Calculations on Ba$_{2}$AsP [No. 8] (absolute temperature 300 K) with r2SCAN+rVV10 yield a lattice thermal conductivity along the a axis of 3.2 W/(m·K), a lattice thermal conductivity κ$_{l}$ in the b direction of 3.1 W/(m·K) and a κ$_{L}$,c of 2.1 W/(m·K).
Calculations on AgIn$_{5}$Te$_{8}$ [No. 111] (absolute temperature 300 K) with r2SCAN+rVV10 yield a lattice thermal conductivity of 1.8 W/(m·K), a lattice contribution to thermal conductivity in the isotopically pure limit of 1.8 W/(m·K), a lattice thermal conductivity including grain-boundary scattering (100 nm grains) of 1.2 W/(m·K), a phononic thermal diffusivity of 1.6 mm²/s, a volumetric heat capacity at constant volume of 1.16 MJ/(m³ K) and a mode-heat-capacity-weighted average anharmonic linewidth as a percentage of frequency of 1.7. In experiments on it, the thermal conductivity is 1.08 W/(m K) (polycrystal, 295 K, laser flash).
With r2SCAN, we obtain for NaTbO2 [I41/amd] (at 600 K) a lattice thermal conductivity along the a axis of 3.3 W/(m·K), a lattice thermal conductivity κ$_{l}$ in the b direction of 3.3 W/(m·K) and a κ$_{L}$,c of 3.0 W/(m·K).
With r2SCAN, we obtain for YWN3 [R3c] (at 300 K) a lattice thermal conductivity along the a axis of 8.3 W/(m·K), a lattice thermal conductivity κ$_{l}$ in the b direction of 8.3 W/(m·K) and a κ$_{L}$,c of 6.5 W/(m·K).
With r2SCAN, we obtain for AuSiAs [No. 5] (absolute temperature 600 K) a lattice thermal conductivity of 11 W/(m·K), a lattice contribution to thermal conductivity in the isotopically pure limit of 11 W/(m·K), a lattice thermal conductivity including grain-boundary scattering (100 nm grains) of 5.5 W/(m·K), a phononic thermal diffusivity of 5.7 mm²/s, a volumetric heat capacity at constant volume of 1.95 MJ/(m³ K) and a mode-heat-capacity-weighted average anharmonic linewidth as a percentage of frequency of 0.95.
With r2SCAN+U, we obtain for BiNi$_{2}$FeO$_{6}$ [No. 146] (absolute temperature 300 K) a lattice thermal conductivity along the a axis of 9.8 W/(m·K), a lattice thermal conductivity κ$_{l}$ in the b direction of 9.8 W/(m·K) and a κ$_{L}$,c of 10 W/(m·K).
With r2SCAN+rVV10, we obtain for Ga$_{2}$SbP [No. 115] (absolute temperature 300 K) a lattice thermal conductivity along the a axis of 31 W/(m·K), a lattice thermal conductivity κ$_{l}$ in the b direction of 31 W/(m·K) and a κ$_{L}$,c of 24 W/(m·K).
Calculations on Sc$_{4}$Zr$_{3}$O$_{12}$ [No. 2] (absolute temperature 300 K) with r2SCAN yield a lattice thermal conductivity along the a axis of 3.3 W/(m·K), a lattice thermal conductivity κ$_{l}$ in the b direction of 3.8 W/(m·K) and a κ$_{L}$,c of 3.4 W/(m·K).
With r2SCAN+rVV10, we obtain for BaCaMgSbP [No. 36] (absolute temperature 300 K) a lattice thermal conductivity of 2.7 W/(m·K), a lattice contribution to thermal conductivity in the isotopically pure limit of 2.7 W/(m·K), a lattice thermal conductivity including grain-boundary scattering (100 nm grains) of 1.8 W/(m·K), a phononic thermal diffusivity of 2.1 mm²/s, a volumetric heat capacity at constant volume of 1.30 MJ/(m³ K) and a mode-heat-capacity-weighted average anharmonic linewidth as a percentage of frequency of 1.4.
Calculations on double perovskite NiMnSc$_{2}$O$_{6}$ (absolute temperature 600 K) with r2SCAN+U yield a lattice thermal conductivity along the a axis of 2.9 W/(m·K), a lattice thermal conductivity κ$_{l}$ in the b direction of 3.2 W/(m·K) and a κ$_{L}$,c of 2.8 W/(m·K).
With r2SCAN, we obtain for BaY$_{2}$Si$_{2}$O$_{7}$F$_{2}$ [No. 2] (absolute temperature 300 K) a lattice thermal conductivity along the a axis of 2.9 W/(m·K), a lattice thermal conductivity κ$_{l}$ in the b direction of 3.4 W/(m·K) and a κ$_{L}$,c of 3.1 W/(m·K).
Calculations on huntite-type LaSc$_{3}$(BO$_{3}$)$_{4}$ (absolute temperature 300 K) with r2SCAN yield a lattice thermal conductivity of 2.8 W/(m·K), a lattice contribution to thermal conductivity in the isotopically pure limit of 2.9 W/(m·K), a lattice thermal conductivity including grain-boundary scattering (100 nm grains) of 2.7 W/(m·K), a phononic thermal diffusivity of 1.2 mm²/s, a volumetric heat capacity at constant volume of 2.38 MJ/(m³ K) and a mode-heat-capacity-weighted average anharmonic linewidth as a percentage of frequency of 2.6. When LaSc3(BO3)4 (monoclinic, C2/c) is measured, the thermal conductivity is 3.2 W/(m K) (single crystal, 300 K, undoped).